At the PBE level, rhombohedral thallium arsenic selenide (Tl3AsSe3) in R3m shows a V/N of 31.4 Å^3/atom. In the lab, it shows a volume of 28.50 Å³/atom (diffraction).

According to PBEsol, hexagonal Si3 Y5 in P63/mcm has a V/N of 23.9 Å^3/atom.

According to vdW-DF2, aluminum nitride (AlN) has an a of 3.153 Å and a lattice constant c of 5.081 Å. Experiment gives it a = 3.11, c = 4.98 Å (wurtzite, 300 K).

At the r²SCANh level, orthorhombic silver(I) chromate shows a calculated VBM–CBM gap of 2.38 eV. In experiments on it, the band gap is 1.75 eV.

According to optB86b-vdW, wurtzite ZnS in P63mc has a ΔE_f of -0.85 eV atom⁻¹. In experiments on ZnS (F-43m), the formation enthalpy is -205.98 kJ/mol (298 K, more stable of two crystalline forms).

According to r²SCAN+rVV10, aluminum antimonide (AlSb) has an ω_TO(Γ) of 317 cm-1. Experimentally, it has a zone-centre TO phonon of 319 cm⁻¹ (zincblende).

At the HSE06+D3 level, monoclinic Berthollet's salt shows a V/N of 16.8 Å^3/atom. Measurements on it find a volume of 17.05 Å³/atom (diffraction).

At the HSE06 level, xenotime holmium orthophosphate shows a V/N of 11.8 Å^3/atom. When HoPO4 (I41/amd) is measured, the volume is 11.86 Å³/atom (diffraction).